## ScTi (Pmma)
PBEsol results
volume: 19.8 Å³/atom

## wurtzite AlN (P63mc), -3.6% biaxial strain in the (10-10) plane
HSE06 results
calculated energy band gap: 5.88 eV
measured: unstrained AlN (2H, P63mc): band gap 6.2 eV (300 K)

## Nb2CrMn (Fm-3m), +2% [001] uniaxial strain
HSE06 results
calculated energy band gap: 0.00 eV

## ilmenite nickel(II) titanate (R-3), -0.5% [0001] uniaxial strain
SevenNet-l3i5 (machine-learned potential) results
remark: not the ground state
volume: 10.4 Å³/atom
measured: unstrained NiTiO3 (R-3): volume 10.11 Å³/atom (diffraction)

## LiScAuAl (F-43m)
PET-MAD-S 1.6 (machine-learned potential) results
remark: without LO-TO splitting
top zone-centre optical mode: 367 1/cm

## BaEu4Y (P4/mmm), lattice parameters set to BaEu4Ca values
PBEsol results
remark: doubtful
density of states N(E) averaged over approximately EF ± 0.2 eV: 1.749 states/eV per atom

## niobium trialuminide (NbAl3) (P4/mmm)
HSE06 results
density of states N(E) averaged over approximately EF ± 0.2 eV: 0.303 states/eV per atom
average band velocity magnitude at EF: 8.467 10⁵ m/s

## MgNi2In (P4/mmm)
LDA results
calculated energy band gap: 0.00 eV

## Ag2HgSnTeSe3 (Cm)
r2SCAN results
average Ag-site bond length (4 nearest neighbors): 2.677 Å

## Hg7Se6Te (R3m), at 2 GPa
r2SCAN results
volume: 29.3 Å³/atom

## magnesium aluminate (MgAl2O4) (Cmcm), +1.5% [100] uniaxial strain
HISS results
calculated energy band gap: 8.33 eV

## LiBa2AgAs2 (P-6m2)
vdW-DF-cx results
E_form: -1.00 eV atom⁻¹